A sheet of Bi3N4 was studied in LDA, where its mean nearest-neighbour (NN) spacing equals 2.292 angstrom, its vertical height h between the lowest and highest atoms equals 7.952 angstrom, its lattice parameter along the a axis equals 3.485 angstrom and its mean distance between the N site and its first-shell neighbors equals 2.426 angstrom.
Within GFN1-xTB (tight binding), NbMoS3Se (P3m1) (remark: without LO-TO splitting) is found to have a highest-frequency Γ mode without LO–TO splitting of 365 1/cm.
Within PBE, zinc-blende cadmium(II) telluride (F4̄3m) (-2.4% biaxial strain in the (001) plane) is found to have a lowest optical phonon frequency at Γ (imaginary shown as negative) of 133.7 1/cm.
trigonal indium trifluoride (P3̄m1) (at 12 GPa) was studied in PBEsol, where its lattice parameter along the a axis equals 3.640 angstrom, its c equals 4.050 angstrom, its density equals 6.139 g/cm^3 and its mean nearest-neighbour (NN) spacing equals 2.103 angstrom. When InF3 (hexagonal, R-3c) at ambient pressure is measured, the density is 4.39 g/cm³ (298 K).
orthorhombic elemental selenium (Pbam) was studied in PBE+D3(BJ), where its atomic volume equals 21.9 Å^3/atom. Experiment gives Se (P21/c) a volume of 28.47 Å³/atom (173 K, diffraction).
trigonal InGa₅N₆ (P31m) (+1% biaxial strain in the (10-10) plane) was studied in PBEsol, where its atomic volume equals 12.1 Å^3/atom.
hexagonal BaFeO₃ (P6₃/mmc) (+4.5% shear strain between [1-100] and [11-20]) was studied in PBEsol, where its magnetic moment equals 0.40 μB per atom. Measurements on unstrained BaFeO3 (cubic perovskite, Pm-3m) find a saturation moment per atom of 0.7 μB (powder, in a saturating field, magnetisation).
Within GW (G₀W₀@PBE), rhombohedral barium titanium oxide (+3% biaxial strain in the (0001) plane) is found to have a calculated band gap of 4.17 eV. As measured, BaTiO3 (P4mm) has a band gap of 3.2 eV (undoped).